According to HSE, the (010) lutetium pyrosilicate surface (space group P2$_{1}$/c) (15.9 Å thick film) has a computed E$_{g}$^dir of 5.735 eV. In the lab, bulk Lu2Si2O7 (C2/m) shows an optical gap of 7.15 eV (10 K, exciton peak in synchrotron VUV luminescence excitation).

At the HSEsol level, the (010) GaAl$_{4}$P$_{4}$As surface (space group Cm) (3.9 Å thick film) shows a computed E$_{g}$^dir of 2.983 eV.

At the rVV10 level, a 2D form of GaS$_{2}$ (space group P$\bar{1}$) (3 layers thick) shows a computed E$_{g}$^dir of 1.014 eV.

According to HSE06@PBE, the (010) LiC$_{2}$HO$_{2}$ surface (space group P$\bar{1}$) (9.4 Å thick film) has a computed E$_{g}$^dir of 4.467 eV.